Simulation summary

NaNbO3 (space group P-1)
functional: r2SCAN
density: 3.69 g/cm³
energy above competing phases: 58 meV/atom
cohesive energy: 5.89 eV/atom
expt.: NaNbO3 (lueshite, Pbcm): density 4.575 g/cm³ (X-ray density)

pyrite-type SnO2 (space group Pa-3)
functional: r2SCAN
density: 7.54 g/cm³
energy above competing phases: 99 meV/atom
cohesive energy: 4.75 eV/atom
expt.: SnO2 (cassiterite, P42/mnm): density 6.95 g/cm³ (single crystal); SnO2 (tetragonal, P42/mnm): cohesive energy 4.77 eV per atom (atomization enthalpy at 298 K, thermochemical cycle)

Sr2YPaO6 (space group P21/c)
functional: r2SCAN
bulk modulus: 128 GPa

cubic ZrO2
functional: r2SCAN
computed least direct gap: 4.29 eV
expt.: ZrO2 (monoclinic, P21/c): smallest direct gap 5.3 eV (electron energy loss spectroscopy)

Li2Pt2Ga3Si (201) surface (space group P-4m2)
functional: r2SCAN
surface energy: 0.75 J/m2

Cu2BeSiTe4 (space group I-4), hydrogen at an interstitial site
functional: r2SCAN, against HSE06's band edges
defect's donor level, below the conduction-band bottom: 0.91 eV
defect's acceptor level, above the valence-band top: 0.43 eV
defect's deepest level, from the nearer band edge: 0.43 eV
formation energy of interstitial H⁺ at the valence-band top: 1.48 eV

Mn2CoSn (100) surface (space group Imm2)
functional: r2SCAN
work function: 3.90 eV

HfPt2Zn (space group Pmmn)
functional: r2SCAN
formation energy: -0.99 eV/atom